Computed values

The (100) surface of YAlO3 (space group Pnma) was studied in the study of adsorption in HSE06 (starting from r2SCAN's structures), where its hydrogen adsorption energy calculated with the HSE06 hybrid functional equals 0.95 eV.

rhombohedral AgBiS2 (silver bismuth sulfide) (space group R-3m, no. 166) was studied in r2SCAN+D4, where its formation energy from the elements equals -0.33 eV per atom. Measurements on AgBiS2 (phase not stated) find a formation enthalpy of -118.6 kJ/mol, or -0.3073 eV/atom (298 K, EMF).

CsCl-type GaRu (compare: mixture) was studied in BEEF-vdW, where its BEEF-vdW formation energy equals -0.270 eV per atom, its BEEF-vdW ensemble standard deviation of the formation energy equals 0.113 eV per atom, its ensemble spread of the energy of decomposition into competing phases equals 35 meV atom⁻¹ and its ensemble fraction with E < E(competing-phase mixture) equals 44 %. Measurements on it find a formation enthalpy of -70.8 kJ/mol (give or take 0.024, by direct synthesis calorimetry).

sulvanite-type NbCu3Te4 was studied in r2SCAN+rVV10, where its formation energy from the elements equals -0.10 eV per atom.

Within HSE06 hybrid DFT, triclinic IrHf7O16 (space group P1, no. 1) is found to have a theoretical energy gap of 2.05 eV.

Within HSE06 hybrid DFT, monoclinic Sc4SrSi5O17 (space group P21/m, no. 11) is found to have a theoretical energy gap of 6.48 eV.

orthorhombic MnW3B4 (space group Pmm2, no. 25) was studied in r2SCAN meta-GGA, where its rigidity modulus equals 208 GPa and its elastic modulus equals 512 GPa.

monoclinic Mn4SrO8 (space group P21/c, no. 14) was studied in HSE06 hybrid DFT, where its theoretical minimum direct band gap equals 2.66 eV.

monoclinic Ir16CoSi15 (space group Cm, no. 8) was studied in r2SCAN meta-GGA (remark: the magnetic order is undecided), where its magnetic moment equals 0.00 μB per atom.

Pd on Si's site in Mg2Si2As3P (space group C2) was studied in r2SCAN, against HSE06's band edges, where its EC − ED equals 1.39 eV, its acceptor transition level relative to the valence band maximum equals 1.02 eV, its depth of the defect's deepest level from the nearer band edge equals 0.82 eV, its defect-related photoluminescence (PL) peak energy equals 0.87 eV and its classical barrier for nonradiative carrier capture equals 1.28 eV.

Within HSE06 hybrid DFT, monoclinic ZrMo2O8 (zirconium molybdate) (space group C2/m, no. 12) is found to have a theoretical minimum direct band gap of 4.39 eV.

A (10-11)-oriented surface of hexagonal ScTe (scandium monotelluride) (space group P63/mmc, no. 194) was studied in r2SCAN+rVV10, where its surface energy equals 0.83 J/m^2.

The (110) surface of YNi4In6 (space group I-42m) was studied in the study of adsorption in HSE06+D4 (starting from r2SCAN's structures), where its H* adsorption energy ΔE_ads (hybrid DFT, HSE06+D4) equals -0.88 eV, its E_ads of CO (HSE06+D4) equals -2.45 eV and its HSE06-D4 adsorption energy of H relative to that of CO equals 1.57 eV.

Within r2SCAN meta-GGA, orthorhombic Fe5Ti (space group Cmmm, no. 65) is found to have a formation energy from the elements of -0.08 eV per atom.

Within the study of adsorption in BEEF-vdW (on RPBE's structures), the (0001) rhombohedral ZrHf3O surface (space group R3, no. 146) (slab: large) is found to have a BEEF-vdW uncertainty in the adsorption energy of CO of 0.25 eV.

Within r2SCAN meta-GGA, tetragonal RuTh2 (space group I4/mcm, no. 140) (spin polarisation off) is found to have a formation energy from the elements of -0.34 eV per atom.